| compound | space group | system | functional | remark | result | experimental value |
|---|---|---|---|---|---|---|
| YSc₂AlO₆ | R3 | - | LDA | - | bulk modulus 196 GPa | - |
| 3C-SiC | - | - | PET-MAD-S 1.6 (machine-learned potential) | - | energy of mixing from C and Si in the Fd-3m structure -344.5 meV/atom | - |
| MoRu₂Al | Fm-3m | - | GGA-PBEsol | - | density of states within about 0.2 eV of the Fermi level 0.908 states/eV per atom; mean Fermi velocity 2.495 10⁵ m/s; shear modulus (Hill average) 95.86 GPa; Young's modulus (Hill average) 256.5 GPa; elastic constant C11 355.2 GPa; elastic constant C12 217.7 GPa | - |
| Ge₄H | - | sheet, outermost H replaced by F | HSE06 | - | calculated smallest direct gap 0.659 eV | - |
| SnGe₂S₃Se₃ | P31m | sheet, thickness of 2 layers | r2SCAN+rVV10 | - | cleavage energy 0.29 J/m2 | - |
| AuCuSn₂ | Imm2 | - | PET-MAD-S 1.6 (machine-learned potential) | - | shear modulus (Hill average) 27.24 GPa; Young's modulus (Hill average) 73.53 GPa | - |
| wurtzite ZnSe | P63mc | (10-10) surface, 3.5 Å film | MACE-MPA-0 (machine-learned potential) | - | surface energy 0.21 J/m2 | ZnSe (F-43m): surface energy 0.6 J/m² ((110) face, fracture energy, fracture experiments) |
| HfCu | Pm-3m | (110) facet, 6.8 Å thick film | GGA-PBE | - | calculated band gap 0.00 eV | - |
| WMo₃S₄Se₄ | P3m1 | - | HSE06@PBE | - | calculated widest gap near the Fermi level 0.985 eV; calculated gap between filled and empty levels 0.985 eV | - |
| ilmenite-type ZnSnO₃ | R-3 | - | LDA | - | calculated band gap 1.23 eV | band gap 3.7 eV (powder, optical absorption) |
| hexagonal K₃Sb | - | - | MS2 | - | volume 43.1 Å³/atom | volume 42.02 Å³/atom (diffraction) |
| CdZn4Se5 | R3m | (11-20) surface, 4.1 Å film | PET-OMat-S (machine-learned potential) | - | surface energy 0.21 J/m2 | - |
| HfSSe | R3m | sheet, thickness of 4 layers | PBE+D3(BJ) | - | cleavage energy 0.44 J/m2 | - |
| ZrPtGe2 | Pmn21 | (100) surface, 8.2 Å film | SCAN | doubtful: it includes the strain energy of another functional's geometry | surface energy 1.35 J/m2 | - |
| SnO2 | P3221 | - | MS2 | - | calculated smallest direct gap 2.039 eV | SnO2 (P42/mnm): band gap 3.5 eV (n-type electrode) |
| ordered GaP₀.₅As₀.₅ | P3m1 | In-on-Ga substitution (In_{Ga}) (site 1 of 6), 1 out of 18 | GGA-PBEsol | - | calculated widest gap near the Fermi level 0.536 eV; calculated gap between filled and empty levels 0.536 eV | undoped GaP0.5As0.5 (alloy, F-43m): band gap 2.05 eV |